Simulation summary

| Compound | Space group | Case | Theory | Remark | Top optical phonon [cm-1] | expt. |
|---|---|---|---|---|---|---|
| Ti5In intermetallic | P-62m, No. 189 | (0001) in-plane biaxial strain of -0.5% | HSE06 | without LO-TO splitting | 277 | - |
| yttrium indium scandium oxide YIn2ScO6 | P1, No. 1 | in the unit cell of La2YScO6 | r2SCAN | without LO-TO splitting | 527 | - |
| lutetium copper selenide LuCuSe2 | R-3m, No. 166 | - | LDA | without LO-TO splitting | 341 | - |
| K6O2S | P-31m | - | SevenNet-l3i5 (machine-learned potential) | without LO-TO splitting | 281 | - |
| NiSn2 | I4/mcm | - | PET-OMat-S (machine-learned potential) | without LO-TO splitting | 160 | - |
| scandium sulfide Sc2S3 | Pbcn, No. 60 | - | HSE06 | without LO-TO splitting | 349 | - |
| ε-InSe | - | - | PET-OMAD-S+D3(BJ) (machine-learned potential) | without LO-TO splitting | 228 | highest zone-centre phonon = 226 cm⁻¹ (Raman scattering) |
| Rb2SrSnTe4 | I-42m | - | PET-MAD-S 1.6 (machine-learned potential) | without LO-TO splitting | 177 | - |
| In2MgSeS3 | P1, No. 1 | under uniaxial strain of +2.4% in the [100] direction | PBEsol | without LO-TO splitting | 338 | - |
| tantalum telluride TaTe4 | P4/mcc, No. 124 | sheared by +2.25% between the [110] and [001] axes | PBEsol | without LO-TO splitting | 182 | - |
| CdRb2F2I2 | I4/mmm, No. 139 | (001) in-plane biaxial strain of -1.5% | r2SCAN | without LO-TO splitting | 228 | - |
| strontium manganese phosphide SrMn2P2 | P-3m1, No. 164 | in the unit cell of CaMn2P2 | HSE06 | doubtful: it relaxed to a cell whose proportions differ from the given one's by over 8%; without LO-TO splitting | 300 | - |